chalcopyrite zinc germanium diarsenide, biaxial ε_∥ = +3%, (001) plane / DFT (PBEsol) / volume: 23 Å³ per atom; vs experiment: unstrained ZnGeAs2 (I-42d): volume = 22.40 Å³/atom (diffraction)
lanthanum monoarsenide (LaAs) (P6_3/mmc), wurtzite-type initial configuration / HSE06+D3(BJ)+SOC / calculated band gap: 0.5 eV
Fe2Co4PbSi (R-3m) / MACE-MPA-0 (machine-learned potential) / shear modulus (Hill average): 64.36 GPa / Young's modulus (Hill average): 171.8 GPa / elastic constant C11: 318.4 GPa / elastic constant C12: 130.7 GPa / elastic constant C13: 121.4 GPa / elastic constant C33: 209.0 GPa
Ag2MgHfSe4 (P-3m1) / PET-OMat-S (machine-learned potential) (remark: without LO-TO splitting) / highest zone-center phonon: 252 cm⁻¹
Au2Cs2Br3Cl3 (Fmm2) / hybrid DFT (HSE06) / calculated band gap: 0.8 eV
GaLi (Fd-3m) / DFT (PBE) / lowest optical phonon at the zone centre (negative if imaginary): 164.1 cm⁻¹
NiRuSi3 (I4mm) / DFT (PBE) / volume: 13 Å³ per atom
Cu2TeSe (P-6m2), -3% biaxial strain in the (0001) plane, other dimensions held / MACE-MPA-0 (machine-learned potential) (remark: doubtful: it relaxed to a cell whose proportions differ from the given one's by over 8%) / energy relative to the unstrained cell: 19.27 meV/atom / mean in-plane stress, positive in tension: -5.858 GPa
NbAl (P-6m2) / PW91 / density of states within about 0.2 eV of the Fermi level: 0.697 states/eV per atom / mean Fermi velocity: 4.781 10⁵ m/s
CoFeB2 (P2_1/m), +3% [100] uniaxial strain / r²SCAN+rVV10 (remark: doubtful) / volume: 8 Å³ per atom
AuInSe (Cmme) / DFT (r2SCAN) / density of states within about 0.2 eV of the Fermi level: 0.170 states/eV per atom
D022 Ni3V (I4/mmm), at a pressure of 8 GPa / DFT (PBE) / density of states within about 0.2 eV of the Fermi level: 0.668 states/eV per atom / mean Fermi velocity: 2.724 10⁵ m/s / Drude plasma energy (mean over directions): 3.849 eV / Drude plasma energy (in the basal plane): 3.903 eV / Drude plasma energy (along c): 3.740 eV / resistivity times mean free path, ρλ (mean over directions): 11.70 10⁻¹⁶ Ω m²
MgZnSiO4 (I212121), +1.5% uniaxial strain along [010], other dimensions held / DFT (PBEsol) / energy relative to the unstrained cell: 0.672 meV/atom / uniaxial stress, positive in tension: 1.729 GPa
TiZrBa2O6 (Pmm2) / DFT (PBE) / electron effective mass: 0.70 electron masses
CaTaFe4 (F-43m) / MACE-MPA-0 (machine-learned potential) (remark: without LO-TO splitting) / highest zone-center phonon: 267 cm⁻¹
Si2GeO6 (C2), -0.5% [010] uniaxial strain / SevenNet-0 (machine-learned potential) / volume: 14 Å³ per atom
GeSi2 (P3m1), biaxial ε_∥ = -0.8%, (11-20) plane / DFT (PBEsol) / lattice constant a: 3.874 Å / lattice constant c: 9.450 Å / density: 3.463 g/cm³ / mean distance to the nearest neighbour: 2.359 Å / shortest distance from Si to its first shell of neighbours: 2.336 Å / longest distance from Si to its first shell of neighbours: 2.389 Å
ordered Hf0.75Ti0.25O2 (Immm), +3% [100] uniaxial strain / DFT (PBEsol) / hole mass (harmonic mean over directions): 1.885 m_e / uniaxial stress, positive in tension: 10.85 GPa
Na2CO3 (C2/m), +3% biaxial strain in the (001) plane, other dimensions held / DFT (r2SCAN) / electron effective mass: 0.61 electron masses
Ruddlesden–Popper dipotassium nickel tetrafluoride / LDA+U / largest spin moment on one atom: 1.714 μB; vs experiment: ordered moment = 2 μB (K2NiF4 type, for Ni)
ordered WSe0.5Te1.5, 2D sheet, uniaxial ΔL/L_0 = +0.75% along the in-plane direction orthogonal to a shortest lattice vector / PET-OMat-S (machine-learned potential) (remark: without LO-TO splitting) / highest zone-center phonon: 259 cm⁻¹
VHfSSe3 (P3m1) / rev-vdW-DF2 / volume: 22 Å³ per atom
ordered CdS0.5Se0.5 (R3m) / DFT (PBEsol) / lattice constant a: 4.212 Å / lattice constant c: 20.68 Å / density: 5.266 g/cm³ / mean distance to the nearest neighbour: 2.553 Å
Mg2Hg3O5 (Imm2) / DFT (LDA) (remark: doubtful: the gap is so narrow that the bands may be inverted) / electron effective mass: 0.26 electron masses